Calculated properties

Compound & Symmetry & System & Method & Remark & Result & observed \\
\hline
BiF5 & I4/m, #87 & - & PBE+D3(BJ) & doubtful & cell length a 6.673 angstrom & a = 6.581, c = 4.229 Å (diffraction) \\
Al2B3N5 & C2, #5 & +3% biaxial strain in the (001) plane & PBE+D3(BJ) & - & computed E_g (direct) 3.948 eV & - \\